First-principles data

[DFT-PBEsol] matlockite (PbFCl), (100) surface plane, 10.2 Å slab: ionisation energy = 6.36 eV
[PET-OMAD-S (machine-learned potential)] Pb3SSeTe (space group P3m1): enthalpy of formation = -0.47 eV atom⁻¹
[DFT-r2SCAN] TiZrN2 (space group P4/mmm), V_N⁰ defect (next to 2 Ti and 4 Zr), vs. pure elements, 32 atoms/cell: E_form = 3.58 eV
[DFT-PBEsol] GaPO4 (space group I-4), (100) surface plane, 9.9 Å slab: ionisation energy = 8.52 eV
[MACE-MPA-0 (machine-learned potential)] SnSiO4 (space group Pnc2): G_H = 56.74 GPa, aggregate Young's modulus Y (VRH) = 149.6 GPa, ω_max(Γ) of the simulation cell = 788.3 cm^-1, Poisson's ratio from the Hill-averaged bulk and shear moduli = 0.318, longitudinal wave velocity of the polycrystalline aggregate = 6.090 km s⁻¹, transverse elastic wave velocity in the polycrystal = 3.145 km s⁻¹
[PET-MAD-S 1.6 (machine-learned potential)] Nb6C2N (space group P312): V/N = 14.0 Å³/atom
[r2SCAN+D3(BJ)+SOC] W2NbS4Se2 (space group Cm), 2D sheet, 2-layer (remark: doubtful): density of states at the Fermi level = 0.377 states/eV per atom
[HSEsol] Pb2STe (space group R-3m), (11-20) surface plane, 8.9 Å slab: calculated smallest valence-to-conduction band gap at the same k-point = 1.794 eV
[DFT-PBEsol] Pb2SSe (space group P4/mmm), (110) surface plane, 6.0 Å slab: calculated band gap E_g = 1.34 eV; vs expt.: bulk PbS0.5Se0.5 (alloy, Fm-3m): band gap = 0.33 eV (300 K)
[TPSS] SiC3 (space group R3m), V_C⁰ defect (next to 4 C), biaxial ε_∥ = -0.75% in (0001) ({111} in cubic indices), 28 atoms/cell: total spin moment m_s of the cell = 2 μB, maximum spin magnetic moment on a single atom = 0.309 μB
[DFT-PBEsol] PtCuAl4 (space group P4/mmm), (101) surface plane, 13.4 Å slab: nearest-neighbor distance averaged over all atoms = 2.484 angstrom, z_max − z_min of the slab's atomic positions = 11.35 angstrom, shortest interatomic contact = 2.445 angstrom
[PET-OMAD-S (machine-learned potential)] TiNbC2 (space group R-3m), (11-20) surface plane, 9.3 Å slab: surface formation energy = 3.67 J/m^2
[DFT-PBEsol] Pb3S2Se (space group Immm), V_Se⁰ defect, 30-atom supercell: average outward relaxation of the first-neighbor shell around the defect = -0.084 angstrom, largest displacement of a host atom = 0.158 angstrom
[MS2] rock-salt LiCl (space group Fm-3m), (110) surface, 5.4 Å film (remark: doubtful: it includes the strain energy of another functional's geometry): surface formation energy = 0.42 J/m^2
[DFT-PBE] Ga2AlAs3 (space group P3m1): cell parameter a = 4.072 angstrom, unit-cell parameter c = 9.967 angstrom, volumetric mass density = 4.540 g/cc, nearest-neighbor distance averaged over all atoms = 2.490 angstrom, shortest interatomic contact = 2.485 angstrom
[DFT-PBEsol] Pt3PdGeSi3 (space group Pm): average DOS within approximately ±0.4 eV of the Fermi level = 0.254 states/eV per atom
[DFT-PBEsol] 2H-ZnS, (10-10) surface plane, 9.8 Å slab: surface formation energy = 0.47 J/m^2
[vdW-DF] HfTi2N3 (space group P-3m1) (remark: doubtful: it includes the strain energy of another functional's geometry): enthalpy of formation = -1.87 eV atom⁻¹
[MEAM (force field)] TiCo5 (space group R32): V/N = 11.5 Å³/atom
[DFT-PBEsol] InTiF4 (space group P-43m), (110) surface, 7.3 Å film: maximum spin magnetic moment on a single atom = 0.855 μB
[DFT-PBEsol] InGaSbBi (space group R3m) (remark: without LO-TO splitting): highest-frequency Γ mode without LO–TO splitting = 194 cm^-1
[DFT-PBEsol] CsKSe (space group F-43m), (110) surface plane, 5.7 Å slab: nearest-neighbor distance averaged over all atoms = 3.256 angstrom, z_max − z_min of the slab's atomic positions = 3.628 angstrom, shortest interatomic contact = 3.147 angstrom
[PBE+D4] ZnSiCS (space group R3m) (remark: doubtful: it includes the strain energy of another functional's geometry): enthalpy of formation = 0.23 eV atom⁻¹
[DFT (LDA)] Ga5As4Sb (space group Cm), V_Ga⁰ defect (site 1 of 5), 30-atom supercell (remark: doubtful: the moment doesn't fit the electron count, so bands are partly filled on this k-mesh): total spin moment m_s of the cell = 0.556 μB, maximum spin magnetic moment on a single atom = 0.066 μB
[DFT (LDA)] MgNiH3 (space group Pm-3m): average DOS within approximately ±0.4 eV of the Fermi level = 0.121 states/eV per atom
[DFT-PBE] fcc LaH3, (110) surface plane, 5.9 Å slab: surface formation energy = 0.82 J/m^2
[RPBE+D4] Mg2SiO4 (space group P-3m1), Na_Mg defect (site 1 of 2), 12.5% Na doping: total spin moment m_s of the cell = 1 μB, maximum spin magnetic moment on a single atom = 0.122 μB
[DFT-PBEsol] Cs2BrI (space group P4/mmm): calculated band gap E_g = 3.81 eV
[optB86b-vdW] PdSbTe (space group P213), (001) surface, 10.0 Å film (remark: doubtful: it includes the strain energy of another functional's geometry): surface formation energy = 0.65 J/m^2
[RPBE] Pb4S3O, 2D sheet: CBM depth below vacuum = 2.47 eV
[PBE+D3(BJ)] CdMgBr2I2 (space group Pmm2), Te substituting for Br (next to 2 Cd), 25% Te: cell parameter a = 4.177 angstrom, b lattice parameter = 4.307 angstrom, unit-cell parameter c = 12.09 angstrom, average distance from the impurity site to the 2 nearest atoms = 2.771 angstrom, relative change in volume per atom = 1.341 %
[rev-vdW-DF2] TlTaS3 (space group Pnma), (010) surface, 3.5 Å film: CBM depth below vacuum = 5.21 eV